Crystal & Symmetry & experimental value & Method & Result \\
\hline
BiTeI & P3m1 & a = 4.336, c = 6.84 Å, density 6.91 g/cm³ (experimental density) & r²SCAN+D3(BJ) & lattice constant a 4.364 Å; lattice constant c 7.023 Å; density 6.646 g/cm³; mean distance to the nearest neighbour 3.119 Å; mean spacing of the layers 7.023 Å \\
TiMoSe2Te2 & P3m1 & - & rev-vdW-DF2 & lattice constant a 3.496 Å; lattice constant c 13.36 Å \\